Computed values

At the r²SCAN level, NaRb₂AsBr₆ [Fm3̄m] shows a r2SCAN electronic dielectric constant of 3.60.
At the a Pourbaix diagram (r2SCAN+U, with tabulated energies of ions and oxides) level, CrVO4 [Cc] (pH: 7) shows an energy above the Pourbaix hull at pH = 7 and E = 1.23 V of 0.19 eV per atom, a dissolved plus gaseous atom fraction on an O- and H-free basis (pH = 7, E = 1.23 V) of 100 % and a volume of oxygen-bearing solid decomposition products relative to the original volume at 1.23 V and pH 7 of 0.0.
According to r²SCAN, Mg₄Sb₂S [I4̄m2] has a magnetization M of 0.00 μB per atom.
According to r²SCAN, beta-pyrochlore Os₂RbO₆ has a formation energy per atom of -1.33 eV per atom.
According to HSE, Li₂OHI [Pnma] has a calculated smallest direct band-gap energy Eg,dir of 5.57 eV.
According to r2SCAN+U, Mn₃V₂O₈ (manganese orthovanadate) [Cmce] (remark: the magnetic order is undecided) has a maximum local magnetic moment of 4.16 μ_B, a μ_0M_s of 0.00 T and a lowest energy among non-FM spin configurations, referenced to FM of -18 meV per magnetic atom. Experiment gives Mn3V2O8 (Cmce) an ordered moment of 3.9 μB (for Mn, 3.04 K, neutron powder diffraction).
At the r²SCAN level, MnNiO₂ [Fd3̄m] shows a formation energy per atom of -1.53 eV per atom.
At the G0W0 with the Bethe-Salpeter equation (from r2SCAN) level, K₂P₄O₁₁ [C2] shows a calculated optical bandgap at the G0W0/BSE level of 7.88 eV, a G0W0-BSE energy of the first direct exciton of 7.90 eV and a calculated binding energy of the exciton associated with the optical gap of 1.54 eV.
At the a study of an altermagnet's splitting in HSE06 (with r2SCAN+U's k-mesh correction) level, Fe₂GeO₅ [Cc] shows a mean AM spin splitting at the HSE06 level of 0.047 eV.
According to r2SCAN+U+rVV10, Mn₂CaO₄ [Ama2] has a volumetric mass density of 4.75 g/cm3. As measured, Mn2CaO4 (marokite, Pbcm) has a density of 4.64 g/cm³ (single crystal).
According to r²SCAN, VCo2B6 [P6/mmm] has an average volume per atom of 7.7 Å³/atom.
At the HSE level, Hg2CdZnTe4 [I-42m] shows a calculated bandgap energy of 0.84 eV.
At the r²SCAN level, Al₃CuZr₂ [R3̄m] shows a formation energy per atom of -0.57 eV per atom.
At the r²SCAN level, CoTl₂I₄ [I4̄2m] shows a magnetization M of 0.43 μB per atom.
At the GGA-PBE level, NaCuCl2 [I-42d] shows a volumetric mass density of 2.66 g/cm3, a decomposition energy ΔEd (compound minus competing phases) of 55 meV per atom and an atomization energy per atom of 2.96 eV per atom.
At the r2SCAN+rVV10 level, MnCrTe2Cl [Pnma] shows a magnetization M of 0.00 μB per atom.
According to r²SCAN, NaAuF₄ (sodium tetrafluoroaurate) [I4/mcm] has a volumetric mass density of 5.98 g/cm3, a decomposition energy ΔEd (compound minus competing phases) of -98 meV per atom and an atomization energy per atom of 3.25 eV per atom. In experiments on it, the density is 5.88 g/cm³ (KBrF4 type, powder, X-ray density).
According to r²SCAN, PbZnRh₂Li₄ [I4̄2d] has a volumetric mass density of 7.20 g/cm3, a decomposition energy ΔEd (compound minus competing phases) of 33 meV per atom, an atomization energy per atom of 3.00 eV per atom and a density of states at the Fermi level of 0.36 per eV per atom.
At the r2SCAN+U level, CrMn₂Cl₆ [Pnnm] shows a calculated smallest direct band-gap energy Eg,dir of 1.40 eV.
At the r²SCAN level, Li6ReO6 [P-1] (remark: the magnetic order is undecided) shows a magnetization M of 0.08 μB per atom.
According to r2SCAN+rVV10 fit to orders, mean field, CrIn₂Br₄ [Cmce] has a mean-field Curie temperature from energy mapping of 721 K.
At the r²SCAN level, OsFeBa₂O₆ [P3̄m1] shows an average volume per atom of 13.4 Å³/atom.
At the r2SCAN+rVV10 level, Cs2AuBr [R-3m] shows a formation energy per atom of -1.11 eV per atom.
At the r²SCAN level, Li₃FeN₂ (lithium iron nitride) [Ibam] shows a volumetric mass density of 3.16 g/cm3, a decomposition energy ΔEd (compound minus competing phases) of -97 meV per atom and an atomization energy per atom of 3.73 eV per atom.
According to r2SCAN+rVV10, Tl2Au3Se2Br [C2/m] has a volumetric mass density of 8.98 g/cm3 and an atomization energy per atom of 3.15 eV per atom.
According to r²SCAN, Fe₂HfGe₂ [I4/mmm] has a formation energy per atom of -0.25 eV per atom.
At the r²SCAN level, MoFeMn₂O₆ [R3] shows a maximum local magnetic moment of 4.01 μ_B, a μ_0M_s of 0.43 T, an absolute spin polarisation at the Fermi level of 100 % and a lowest energy among non-FM spin configurations, referenced to FM of -101 meV per magnetic atom. Experiment gives it an ordered moment of 4 μB (for Mn, 10 K, powder neutron diffraction).
According to r2SCAN+U, MnTiF7 [Imma] has a current spin polarization along the optimal direction of 0.0 %, a max. AM spin splitting of 0.00 eV, an average AM spin splitting of 0.000 eV and an energy of the lowest non-altermagnetic order relative to the lowest altermagnetic order of -4.6 meV per magnetic atom.
According to GGA-PBE, Be₃Mo [R3̄m] has an average volume per atom of 9.8 Å³/atom.
According to PBEsol+DMFT at 600 K with a fixed double counting, paramagnetic, Co₂La₂GeSi [P4mm] (double counting: fixed, kelvin: 600) has a calculated paramagnetic-phase band gap from dynamical mean-field theory of 0.0 eV, a DMFT quasiparticle mass enhancement m*/mb of 1.8, a γ_DMFT per f.u. of 29.7 mJ/(mol K²), a largest screened local moment along one axis from paramagnetic DMFT of 0.4 μ_B and a largest single-axis instantaneous local moment from dynamical mean-field theory of 1.47 μ_B.
At the r2SCAN0 level, LuCaNaF₆ [P3] shows a calculated smallest direct band-gap energy Eg,dir of 11.20 eV and a volumetric mass density of 5.56 g/cm3.
At the r2SCANh level, ZrMgCu₂O₄ [I4̄m2] shows a formation energy per atom of -2.14 eV per atom.